Calculated properties

r2SCAN+rVV10 gives ZnBr3Cl in C2/c a heat of formation of -0.69 eV per atom.

DFT (PBEsol) gives the lithium palladium hydride LiPdH in P42/mmc a heat of formation of -0.39 eV per atom.

DFT (r2SCAN) predicts that the titanium platinum beryllium silicide Ti3PtBe3Si2 in P-62m has a heat of formation of -0.68 eV per atom.

r2SCAN+rVV10 gives the lanthanum copper zinc arsenide LaCuZnAs2 in P3m1 a heat of formation of -0.84 eV per atom.

DFT (r2SCAN) predicts that the calcium ruthenium bromide Ca2RuBr6 in P-31m has a heat of formation of -1.49 eV per atom.

r2SCAN+rVV10 gives La2CoSn4 intermetallic in Amm2 a heat of formation of -0.65 eV per atom.

DFT (r2SCAN) gives RbTaB2O6 in Pmn21 a heat of formation of -2.78 eV per atom.

DFT (r2SCAN) gives the calcium palladium hydride CaPdH in P213 a heat of formation of -0.43 eV per atom.

r2SCAN+rVV10 gives Cs2ZnOs(CN)6 in Fm-3m a heat of formation of -0.27 eV per atom.

DFT (r2SCAN) predicts that KTa(PO4)2 in C2/c has a heat of formation of -2.67 eV per atom.

DFT (r2SCAN) predicts that Th2ScGa6 in P6/mmm has a heat of formation of -0.65 eV per atom.

DFT (r2SCAN) predicts that Cs2KBi intermetallic in P63/mmc has a heat of formation of -0.52 eV per atom.

DFT (r2SCAN) predicts that SrCuTeF in P21/m has a heat of formation of -2.12 eV per atom.

DFT (LDA) gives Pd2AsTe3Se3 in R3 a heat of formation of -0.26 eV per atom.

DFT (PBEsol) predicts that the yttrium zinc chloride Y3ZnCl3 in Pm-3m has a heat of formation of -1.49 eV per atom.

r2SCAN+rVV10 predicts that TlInS2 (thallium indium sulfide) in P63/mmc has a heat of formation of -0.71 eV per atom.

r2SCAN+U gives Li2NiMnO4 in C2/m a heat of formation of -1.93 eV per atom.

DFT (r2SCAN) gives the barium nickel silicide Ba2NiSi3 in P-62m a heat of formation of -0.55 eV per atom.

DFT (r2SCAN) gives the barium tin hydride BaSnH in P21/m a heat of formation of -0.65 eV per atom.

DFT (LDA) gives TiNb2MoN4 in P-6m2 a heat of formation of -1.41 eV per atom.

r2SCAN+rVV10 predicts that Tl2(C3H6)(B12H12) in R3 has a heat of formation of -0.17 eV per atom.

DFT (r2SCAN) gives MgCu intermetallic in Pm-3m a heat of formation of -0.06 eV per atom.

Experimentally, NaSb (monoclinic, P21/c) has a formation enthalpy of -15.8 kcal/mol, or -0.343 eV/atom (298 K). DFT (r2SCAN) predicts that the sodium antimonide NaSb in P4/mmm has a heat of formation of -0.41 eV per atom.

DFT (r2SCAN) gives Ag16O5 in P-42m a heat of formation of -0.08 eV per atom.

r2SCAN+rVV10 predicts that TlHBr2 in I4/mcm has a heat of formation of -0.62 eV per atom.

r2SCAN+rVV10 predicts that Hg2(CN)Cl in P4/nmm has a heat of formation of 0.14 eV per atom.

In the lab, LaZn5 (P6/mmm) shows a formation enthalpy of -188 kJ/mol (give or take 0.039, at 298 K, by solution calorimetry in tin). DFT (r2SCAN) gives LaZn5 intermetallic in P6/mmm a heat of formation of -0.35 eV per atom.

DFT (r2SCAN) predicts that the titanium aluminum silicide TiAlSi in Cmcm has a heat of formation of -0.50 eV per atom.

DFT (r2SCAN) gives RbGeBr3 (rubidium germanium tribromide) in Pna21 a heat of formation of -1.20 eV per atom.

DFT (r2SCAN) gives CaCd2 intermetallic in Fd-3m a heat of formation of -0.35 eV per atom.

In the lab, Ga2S3 (Cc) shows a formation enthalpy of -122.8 kcal/mol (298 K). r2SCAN+D4 predicts that Ga2S3 in R-3m has a heat of formation of -0.67 eV per atom.

DFT (r2SCAN) predicts that CsMgH3 in Pm-3m has a heat of formation of -0.28 eV per atom.